According to r2SCANh, ErBiW2O9 [Pnma] has a unit-cell parameter a of 31.783 Å, a length of lattice vector b of 5.612 Å and a c-axis length of 3.929 Å. Experimentally, it has a = 32.112, b = 5.64, c = 3.958 Å (293 K, diffraction, on the paper's own axes).
At the PBE level, CsBiGeS4 [P21/c] shows a unit-cell parameter a of 6.744 Å, a length of lattice vector b of 7.028 Å, a c-axis length of 19.663 Å and a β of 112.59 degrees.
At the PBE level, CuCd(SeO3)2 [P21/c] shows a mean atomic volume of 16.2 Å3/atom. When CuCd(SeO3)2 (P21/c) is measured, the volume is 14.13 Å³/atom (293 K, diffraction).
According to vdW-DF3-opt2, KDP-type monoammonium arsenate has an E_form of -0.94 eV/atom. Measurements on it find a formation enthalpy of -251.47 kcal/mol, or -0.90873 eV/atom (298 K).
At the LDA level, full-Heusler Ni2TiSn shows a net magnetic moment μ of 0.00 μB per atom.
At the SCAN level, spinel mercury chromium selenide shows a unit-cell parameter a of 10.787 Å. Measurements on it find a = 10.725 Å (spinel).
According to HSE06, Li2Mo2O5(SeO3)2 [Pmn21] (structure from r2SCAN relaxation) has a theoretical E_g (direct) of 3.74 eV.
According to PBE+D3, CaFe2O4-type strontium indium oxide has a unit-cell parameter a of 9.876 Å, a length of lattice vector b of 3.296 Å and a c-axis length of 11.575 Å. Experiment gives SrIn2O4 (Pnma) a = 9.809, b = 3.265, c = 11.449 Å (diffraction, on the paper's own axes).
According to r2SCANh, α-zirconium tungstate has an E_form of -2.64 eV/atom.
At the r2SCAN+rVV10 level, alpha-trimagnesium dibismuthide [P-3m1] shows an E_form of -0.31 eV/atom. Experimentally, Mg3Bi2 (P-3m1) has a formation enthalpy of -30.3 kcal/mol (298 K).
According to HSE06+D3, B2 YMg has a second-order elastic constant C33 of 62.8 GPa, a second-order elastic constant C44 of 47.9 GPa and a second-order elastic constant C66 of 47.9 GPa. Experiment gives it a C44 of 39 GPa.
At the PBEsol level, bcc elemental chromium shows a mean atomic volume of 11.1 Å3/atom. In experiments on it, the volume is 11.99 Å³/atom (diffraction).